First-principles data

DFT (PBEsol) run on Mg2ZnO3 [No. 164] finished: E_f = -2.35 eV/atom
r2SCAN meta-GGA run on TlSbF6 [R-3] finished: reciprocal of the direction-averaged inverse hole effective mass = 3.633 mₑ, G_VRH = 9.77 GPa, Young's modulus (Voigt–Reuss–Hill average) = 25.52 GPa, energy relative to the R-3m phase = -5.61 meV per atom, longitudinal wave velocity of the polycrystalline aggregate = 2.461 km s⁻¹
DFT (PBEsol) run on K2CdSnI6 [No. 146], (0001)-plane biaxial strain: +1% finished: V/N = 41.4 Å³ per atom
r2SCAN meta-GGA run on Y3Cu4Ge4 [No. 71], +1.5% [001] uniaxial strain finished: V/N = 17.7 Å³ per atom
HSE06+D3 run on SiH8 [No. 119], 0.5 GPa finished: V/N = 10.6 Å³ per atom
r²SCAN+SOC run on cubic Laves phase uranium dialuminide, +2.4% [001] uniaxial strain finished: calculated bandgap = 0.00 eV [experiment: unstrained UAl2 (Fd-3m): band gap = 0 eV (a metal, no gap)]
DFT (PBEsol) run on CdMg3S3Se [Amm2] finished: calculated bandgap = 1.91 eV
DFT (PBEsol) run on FeNi9Zn2 [No. 123] finished: E_f = -0.12 eV/atom
r2SCAN meta-GGA run on Ba3In2As2P2 [No. 8], (001)-plane biaxial strain: -0.75% finished: ΔE vs. the undeformed cell = 1.024 meV per atom, direction-averaged in-plane stress σip (positive for tension) = -0.614 GPa
PET-OMat-S (machine-learned potential) run on CoNiCu3Al5 [No. 8] finished: lowest optical-branch frequency at the BZ center (negative for an imaginary mode) = 101.4 1/cm
DFT-LDA run on SnHg5S3Te3 [No. 8] finished: calculated bandgap = 0.00 eV
HSE06 hybrid DFT run on AgAlClBr3 [P1] finished: calculated bandgap = 4.70 eV
DFT (PBEsol) run on Mg4GaSn5 [No. 123], +3% [110] uniaxial strain, lateral dimensions fixed finished: reflectance at 589 nm = 77.08 %, n at 589 nm = 2.382, extinction coefficient k at 589 nm = 5.489, n at 193 nm = 0.205, extinction coefficient k at 193 nm = 1.925
HSE12 run on Sc3GeN [No. 221] finished: V/N = 16.3 Å³ per atom
r2SCAN meta-GGA run on rock-salt gallium nitride [No. 225] finished: V/N = 9.4 Å³ per atom [experiment: GaN (P63mc): volume = 11.52 Å³/atom (diffraction)]
DFT (PBEsol) run on In6AlSb7 [No. 146] finished: E_f = -0.08 eV/atom